DFT results

MS2 gives W3MoO12 (I4mm) (at a pressure of 12 GPa) (remark: doubtful) an electron effective mass of 0.24 mₑ.
SOGGA gives YCo3Ni2 (P6/mmm) (120° spin structure) a density of states within about 0.2 eV of the Fermi energy of 1.765 states/eV per atom, a maximum local spin moment of 0.051 μB and a total energy relative to the calculation initialised with parallel magnetic moments of 90.98 meV per Co atom.
HSE06+BSE gives CaGa4O7 (C2/c) a real part of the complex refractive index at 589 nm with excitonic effects of 1.877.
TASK gives LaCr2Si2 (I4/mmm) (remark: not the ground state; doubtful) a spin polarization around the Fermi energy of -3.84 %.
LDA predicts that NbSeSH (R3m) has an orientationally averaged effective hole mass (harmonic average) of 0.855 mₑ.
HSE06 gives wurtzite indium(III) arsenide (P63mc) (+2% [0001] uniaxial strain) a calculated band gap Eg of 0.3 eV. As measured, InAs (wurtzite, P63mc) has a band gap of 0.48 eV (nanostructure, 10 K, polarized photocurrent spectroscopy).
HSE06 predicts that BaMgCu2P2 (P-3m1) has a calculated band gap Eg of 0.0 eV.
HSE06 predicts that MnTiSb2 (P-3m1) (spins 120° spiral) has a calculated band gap Eg of 0.0 eV.